Within r2SCAN meta-GGA, GaBAsSb in Pmm2 is found to have a bulk modulus of 82 GPa. Within SevenNet-0 (machine-learned potential), Rb2CdF2I2 in I4/mmm (remark: without LO-TO splitting) is found to have a highest zone-center phonon of 187 cm-1. GaAl3As2PSb in Pm ((001) plane strained biaxially by +1%) was studied in GGA-PBEsol, where its energy relative to the unstrained cell equals 2.143 meV/atom and its mean in-plane stress, positive in tension equals 1.430 GPa. BaMoO4 in Cmcm was studied in r2SCAN meta-GGA, where its bulk modulus equals 41 GPa. Measurements on BaMoO4 (scheelite, I41/a) find a bulk modulus of 56 GPa (high-pressure synchrotron powder X-ray diffraction). rhombohedral KNbO3 in R3m ((11-20) plane strained biaxially by +0.8%) was studied in GGA-PBEsol, where its energy relative to the unstrained cell equals 1.076 meV/atom and its mean in-plane stress, positive in tension equals 1.933 GPa. MgSc2Cu in P4/mmm was studied in HSE03+SOC, where its density of states within about 0.2 eV of the Fermi level equals 0.512 states/eV per atom and its mean Fermi velocity equals 4.663 10⁵ m/s. MgCu2SiS4 in Pmn21 (+0.5% biaxial strain in the (001) plane) was studied in r2SCAN meta-GGA (remark: without LO-TO splitting), where its highest zone-center phonon equals 512 cm-1. Ba2AlTaO6 in Fm-3m was studied in PET-OMat-S (machine-learned potential), where its bulk modulus equals 162 GPa. Cu4TiTe4 in I-42m (under 8 GPa) was studied in GGA-PBEsol, where its volume equals 21 Å³/atom. Within DFT-LDA, Li2BaCaAs2 in P-3m1 is found to have an elastic constant C13 of 27.19 GPa, an elastic constant C33 of 76.31 GPa, an elastic constant C44 of 38.42 GPa, a Poisson's ratio (Hill average) of 0.196, a longitudinal speed of sound in a polycrystal of 4.728 km/s and a transverse speed of sound in a polycrystal of 2.906 km/s. Within r2SCAN meta-GGA, TaPd6Sb in P4/mmm is found to have a volume of 16 Å³/atom. Within r2SCAN meta-GGA, Ge2BiNbO6 in R3 is found to have a theoretical band gap of 2.0 eV. Within r²SCAN+SOC, AuPd in Pmmn is found to have a volume of 16 Å³/atom. Within GGA-PBEsol, B2PAs in P-4m2 (remark: without LO-TO splitting) is found to have a highest zone-center phonon of 756 cm-1. ordered Ca2Sb0.5As0.5 in P4/mmm was studied in GGA-PBEsol, where its bulk modulus equals 39 GPa. LiCuGa2S4 in I-42m was studied in HSE06 hybrid DFT, where its theoretical band gap equals 2.5 eV. BaHOBr in P6_3mc was studied in GGA-PBEsol, where its lowest optical phonon at the zone centre (negative if imaginary) equals 19.46 cm⁻¹, its mean electronic relative permittivity equals 3.115, its long-wavelength refractive index (mean over directions) equals 1.765 and its birefringence (extraordinary less ordinary index) equals 0.001. TaNb2Mo3 in Cmmm was studied in MACE-MPA-0 (machine-learned potential), where its formation energy equals -0.1 eV/atom. Within WC, YZn2Ge in P4/mmm (+0.8% biaxial strain in the (001) plane) is found to have a theoretical band gap of 0.0 eV. Within r2SCAN meta-GGA, NaCdP in P6_3/mmc is found to have a formation energy of -0.4 eV/atom. CdPb2As2 in R-3m (at the lattice parameters of CdSn2As2) was studied in rVV10, where its lowest optical phonon at the zone centre (negative if imaginary) equals 50.07 cm⁻¹. Within evGW0@r²SCAN, MgZrIrTl in F-43m (at the lattice parameters of MgZrIrAl) is found to have a theoretical band gap of 1.3 eV. Within HSE06 hybrid DFT, Pb4MgS5 in R-3m (at the lattice parameters of Pb4CdS5) is found to have a theoretical band gap of 0.9 eV. Within MACE-MPA-0 (machine-learned potential), LiPd2H in Fd-3m is found to have a longitudinal speed of sound in a polycrystal of 3.456 km/s, a transverse speed of sound in a polycrystal of 1.020 km/s and an elastic Debye temperature of 138.5 K.